Simulation summary

formula  space group  system  measured  method  remark  result
cubic Ni$_4$SiGeO$_8$  F$\bar{4}$3m, cubic  (001)-plane biaxial strain: -3%  -  PBE  doubtful  CBM effective mass 0.91 m_e
monoclinic Al$_5$In$_3$P$_2$As$_2$Sb$_4$  Cm, monoclinic  (010)-plane biaxial strain: -0.8%  -  PET-OMAD-S (machine-learned potential)  -  strain energy 1.145 meV per atom; average in-plane stress (σ$_{xx}$ + σ$_{yy}$)/2 (tensile > 0) -0.840 GPa
GeBiSbSe4  -  sheet  -  PBE  -  ionization potential 5.55 eV
Li4TiO4  Cmcm  +2.25% shear strain between [001] and [010]  -  PBEsol  doubtful  m$_h$* (harmonic average over directions) 2.181 m_e
fluorite-type cobalt disilicide  -  +2% biaxial (001) strain at constant perpendicular cell length  -  PW91  -  minimum optical phonon frequency ω$_{min}$ at the Γ point (imaginary modes negative) 289.1 1/cm
monoclinic AlGaB$_4$N$_6$  Pm, monoclinic  (001)-plane biaxial strain: -3%  -  WC  -  calculated lowest direct bandgap 2.413 eV
monoclinic InGaO$_3$  Cm, monoclinic  (100)-plane biaxial strain: -3%  -  PBE  -  strain energy 12.21 meV per atom; average in-plane stress (σ$_{xx}$ + σ$_{yy}$)/2 (tensile > 0) -5.059 GPa
In5PAs3Sb  Cm  -  -  PET-MAD-S 1.6 (machine-learned potential)  -  VRH shear modulus G 24.85 GPa; polycrystalline Young's modulus (Hill) 64.72 GPa; Poisson's ratio (Voigt–Reuss–Hill average) 0.302; theoretical Vickers hardness (H$_v$, empirical model) 3.753 GPa; longitudinal acoustic velocity (polycrystalline average) 4.012 km/s; polycrystalline transverse sound velocity 2.136 km/s
trigonal BaCd$_2$P$_2$  P$\bar{3}$m1, trigonal  +1.6% biaxial (0001) strain at constant perpendicular cell length  unstrained BaCd2P2 (P-3m1): band gap 1.46 eV (powder, photoluminescence)  HSE06  -  calculated lowest direct bandgap 1.094 eV
tetragonal RuFeGa$_2$  P4/mmm, tetragonal  under 6 GPa pressure  -  r2SCAN  doubtful  total magnetic moment per atom 0.53 μ_B/atom
trigonal InVCSn  P3m1, trigonal  under 1 GPa pressure  -  PBEsol  -  V/N 19.1 A^3/atom
Ga5As4Sb  R3m  +1.2% uniaxial strain along [0001]  -  PBEsol  -  c lattice constant 50.48 Å; density ρ 5.323 g/cm³; average nearest-neighbor distance 2.480 Å; minimum distance from Sb to its nearest neighbors 2.565 Å; maximum distance from Sb to its first-shell neighbors 2.661 Å; ⟨ε$_⊥$⟩ -0.225 %
ZnSn3O4  Pmm2  -  -  r²SCAN+D3(BJ)  -  calculated lowest direct bandgap 1.948 eV
monoclinic ordered NbAs$_{0.25}$P$_{0.75}$  C2, monoclinic  uniaxial strain ε = -2% along [010]  -  MACE-MPA-0 (machine-learned potential)  -  strain energy 4.478 meV per atom; uniaxial stress σ (positive in tension) -4.483 GPa
orthorhombic TiTaNbAl$_9$  Fmm2, orthorhombic  -  -  SevenNet-0 (machine-learned potential)  -  VRH shear modulus G 26.15 GPa; polycrystalline Young's modulus (Hill) 73.10 GPa; Poisson's ratio (Voigt–Reuss–Hill average) 0.398; longitudinal acoustic velocity (polycrystalline average) 5.613 km/s; polycrystalline transverse sound velocity 2.314 km/s; θ$_D$ from elastic constants 309.4 K
Hf2NbTi2C5  R3m  -0.75% biaxial strain in the (0001) plane  -  MACE-MPA-0 (machine-learned potential)  -  V/N 11.3 A^3/atom
trigonal NbMo$_7$N$_8$  P3m1, trigonal  uniaxial strain ε = -2% along [0001]  -  PBE  -  V/N 10.2 A^3/atom
hexagonal Si$_3$P$_4$  P6$_3$/m, hexagonal  under 0.5 GPa pressure  -  r2SCAN  -  calculated lowest direct bandgap 0.207 eV
GaAs (gallium(III) arsenide)  -  uniaxial strain ε = -4.5% along [111]  unstrained GaAs (F-43m): volume 22.59 Å³/atom (diffraction)  bond-order (force field)  -  V/N 22.2 A^3/atom
orthorhombic Bi$_2$FeAlO$_6$  Pmm2, orthorhombic  +2% biaxial (001) strain at constant perpendicular cell length  -  rev-vdW-DF2  not the ground state; doubtful  CBM effective mass 2.50 m_e
hexagonal VWC$_2$  P$\bar{6}$m2, hexagonal  +6.75% [1$\bar{1}$00]/[0001] shear strain  -  r2SCAN  doubtful: it includes the strain energy of another functional's geometry  strain energy 23.19 meV per atom
GeSiO4  Cm  -2% biaxial strain in the (100) plane  -  PBE  -  maximum distance from Si to its first-shell neighbors 1.652 Å
monoclinic Hf$_2$WS$_3$Te$_3$  Cm, monoclinic  -  -  vdW-DF  -  heat of formation -0.95 eV per atom
anatase hafnium dioxide  I4$_1$/amd, tetragonal  -  -  SevenNet-l3i5 (machine-learned potential)  -  total energy with respect to the P21/c structure -2.15 meV per atom
hexagonal NaSrP  P$\bar{6}$2m, hexagonal  (0001)-plane biaxial strain: +1%  -  RPBE  -  calculated bandgap energy 1.11 eV
tetragonal AuGaSe$_2$  P4/nmm, tetragonal  -  -  PBE+D3(BJ)  -  mean density of states in a window of roughly ±0.2 eV centred on E$_F$ 0.268 states/eV per atom
rhombohedral Cs$_2$TeCl$_3$I$_3$  R3m, rhombohedral  -  -  PBEsol  -  CBM effective mass 0.46 m_e
rhombohedral ordered MgS$_{0.2}$Te$_{0.8}$  R3m, rhombohedral  -  -  LAK  -  calculated bandgap energy 2.67 eV
wurtzite cadmium(II) sulfide  -  +2% biaxial (0001) strain at constant perpendicular cell length  -  MACE-MPA-0 (machine-learned potential)  -  strain energy 7.277 meV per atom; average in-plane stress (σ$_{xx}$ + σ$_{yy}$)/2 (tensile > 0) 2.115 GPa
trigonal LaLu$_3$O$_6$  P3m1, trigonal  -  -  MACE-MPA-0 (machine-learned potential)  -  V/N 13.6 A^3/atom
orthorhombic ordered In$_{0.25}$Ga$_{0.75}$P  Amm2, orthorhombic  at the lattice parameters of InGa$_3$As$_4$  -  PBEsol  -  average nearest-neighbor distance 2.471 Å; mean bond length between the P site and its 4 nearest neighbours 2.503 Å
wurtzite lithium bromide  P6$_3$mc, hexagonal  -  LiBr (Fm-3m): band gap 7.6 eV  PBEsol  -  calculated bandgap energy 4.83 eV